Simulation summary

BLYP gives AlOCl (Pmmn) (remark: it relaxed far from the starting structure) a formation energy of -2.5 eV per atom. Experiment gives AlOCl (Pmmn) a formation enthalpy of -794.8 kJ/mol (powder, 298 K, solution calorimetry).